compound; symmetry; case; method; remark; result
monoclinic lead hexathiohypodiphosphate (101); P2₁/c; -; r2SCAN; -; surface energy per unit area 0.16 J/m^2
rhombohedral Ca₂MgSe₂F₂; R3̄m; -; r2SCAN; -; incompressibility 66 GPa
orthorhombic NdCuO₃ (010); Pnma; -; r2SCAN+U; -; surface energy per unit area 1.14 J/m^2
hexagonal Sc₄C₂SbHF; P6₃mc; -; r2SCAN; -; "Wulff-shape surface energy Σγ_hkl A_hkl/ΣA_hkl 0.57 J/m^2; surface area fraction of the dominant form on the equilibrium crystal shape 68 %; particle flatness (Wulff model) 3.9; elongation of the equilibrium morphology 1; Wadell sphericity of the Wulff polyhedron 0.66; E_f of a 5 nm nanoparticle -1.232 eV atom⁻¹"
monoclinic La₂Ir; C2/m; no spin; r2SCAN; -; ΔHf -0.69 eV atom⁻¹
tetragonal CuPS₃; P4₂/mnm; -; r2SCAN+rVV10; -; "calculated density 2.46 g/cc; E_hull (compound itself excluded from the hull) 173 meV per atom; crystal binding energy relative to isolated atoms 3.51 eV atom⁻¹"
tetragonal Ta₅Sb₄ (110); I4/m; -; r2SCAN; on (110), next to Ta; "H₂ dissociation barrier relative to the adsorbed molecule at the r2SCAN level 0.40 eV; transition-state energy ETS for dissociative adsorption of H₂ (r²SCAN) -0.02 eV; final-state energy for H₂ dissociation onto adjacent sites (r2SCAN) -0.03 eV"
monoclinic Sr₂LaTaO₆; P2₁/c; -; r2SCAN; -; "calculated density 6.52 g/cc; E_hull (compound itself excluded from the hull) 5 meV per atom; crystal binding energy relative to isolated atoms 6.62 eV atom⁻¹"
La4CuGaAs2F2; P63/mmc; -; r2SCAN; -; "surface energy of the most stable facet and termination 0.58 J/m^2; work function of the most stable termination of the lowest-energy surface 1.63 eV"
GdLu2Al5O12; I41/acd; -; PBEsol ΔSCF, scaled to measurement; -; estimated energy of the first Ce³⁺ 4f–5d absorption band 2.72 eV
hexagonal LaNi₂Ir₃; P6/mmm; -; r2SCAN; -; ΔHf -0.45 eV atom⁻¹
rhombohedral Ba₃As₂Se₆; R3c; -; r2SCAN+rVV10; -; mean atomic volume 31.0 Å³ per atom
monoclinic Y₂C₂Te; C2/m; -; r2SCAN+rVV10; -; incompressibility 82 GPa
hexagonal Hf₃Ta₂Si₃ (101̄2); P6₃/mcm; -; r2SCAN; -; electron work function 4.13 eV
orthorhombic La₃AlSe₆; Cmc2₁; -; r2SCAN; -; "shear modulus 21 GPa; elastic modulus (E) 56 GPa"
hexagonal Sr₂CoTaO₆; P6₃/mmc; -; HSE06; -; "computed direct band gap 4.40 eV; computed band gap with SOC 4.29 eV"